Crystal  Space group  Theory  Zero point swelling [% of volume]  Volume at 300 K [Å³/atom]  Density at 300 K [g/cm³]  Static bulk modulus [GPa]  Bulk modulus at 0 K [GPa]  Bulk modulus at 300 K [GPa]  experiment
LaFeSi  P4/nmm, no. 129  r2SCAN  0.43  20.89  5.90  61  60  57  -
VGe₂  P6₂22, no. 180  r2SCAN  0.55  14.63  7.42  141  138  133  -
C54 TiSi2  Fddd  r2SCAN  0.68  14.13  4.08  146  143  140  volume 14.14 Å³/atom (diffraction), density 4 g/cm³ (orthorhombic), bulk modulus 148.9 GPa (single crystal, Hill average of Nakamura's measured elastic constants)
WRu7  P-6m2  r2SCAN  0.27  13.86  13.35  334  330  325  -
TiCuSn  P63mc  r2SCAN  0.38  16.93  7.52  88  87  84  -
Mo₃Co₃C  Fd3̄m, no. 227  r2SCAN  0.45  12.18  9.28  250  246  241  -
Cu3SbSe4  I-42m  r2SCAN  0.47  22.88  5.70  65  64  62  volume 22.59 Å³/atom (diffraction), density 6 g/cm³ (298 K, pycnometric)